Calculated properties

* CuAu-ordered Ga2PAs: GFN1-xTB (tight binding) (remark: without LO-TO splitting) highest optical phonon frequency at Γ 294 cm-1
* Mg5ZnSe6 (P4/mmm): DFT (r2SCAN) (remark: without LO-TO splitting) highest optical phonon frequency at Γ 281 cm-1
* wurtzite ZnO (P63mc): DFT-PBEsol (remark: without LO-TO splitting) highest optical phonon frequency at Γ 531 cm-1 [expt.: highest zone-centre phonon = 551.7 cm⁻¹ (single crystal, 10 K, inelastic neutron scattering)]
* AgSbOSe (P3m1): MACE-MPA-0 (machine-learned potential) (remark: without LO-TO splitting) highest optical phonon frequency at Γ 509 cm-1
* Pb3S2Se (P-3m1), +0.75% uniaxial strain along [0001]: DFT-PBE (remark: without LO-TO splitting) highest optical phonon frequency at Γ 219 cm-1
* zincblende InP, +3% biaxial strain in the (001) plane: Vashishta (force field) (remark: without LO-TO splitting) highest optical phonon frequency at Γ 299 cm-1 [expt.: unstrained InP (zinc blende (B3), F-43m): highest zone-centre phonon = 306.9 cm⁻¹ (confocal micro-Raman)]
* layered perovskite Sr2TiO4, -2% biaxial strain in the (110) plane: DFT-PBE (remark: without LO-TO splitting) highest optical phonon frequency at Γ 573 cm-1 [expt.: unstrained Sr2TiO4 (I4/mmm): highest zone-centre phonon = 578 cm⁻¹ (powder, Raman)]
* rocksalt AgCl (Fm-3m): PBE+rVV10L (remark: without LO-TO splitting) highest optical phonon frequency at Γ 109 cm-1 [expt.: highest zone-centre phonon = 119 cm⁻¹ (25 K, far-infrared reflection)]
* SiO2 (P6_422), -0.8% biaxial strain in the (0001) plane: DFT-PBEsol (remark: without LO-TO splitting) highest optical phonon frequency at Γ 1188 cm-1 [expt.: unstrained SiO2 (rutile (stishovite), P42/mnm): highest zone-centre phonon = 967 cm⁻¹ (Raman scattering)]
* AlGa3N4 (P3m1), -2.25% uniaxial strain along [11-20]: DFT-PBEsol (remark: without LO-TO splitting) highest optical phonon frequency at Γ 764 cm-1
* InAlN2 (R-3m): rev-vdW-DF2 (remark: without LO-TO splitting) highest optical phonon frequency at Γ 592 cm-1
* FeTe, nanosheet: SevenNet-0 (machine-learned potential) (remark: without LO-TO splitting) highest optical phonon frequency at Γ 258 cm-1
* KScZr2O6 (Amm2): MACE-MPA-0+D3(BJ) (machine-learned potential) (remark: without LO-TO splitting) highest optical phonon frequency at Γ 789 cm-1
* CsAgO (I4/mmm), started as I-4m2: DFT-PBEsol (remark: without LO-TO splitting) highest optical phonon frequency at Γ 503 cm-1
* HfZr3S2Se6 (Pm): PBE+D3(BJ) (remark: without LO-TO splitting) highest optical phonon frequency at Γ 309 cm-1
* CrMoN2 (P-3m1): DFT-PBE (remark: doubtful; without LO-TO splitting) highest optical phonon frequency at Γ 616 cm-1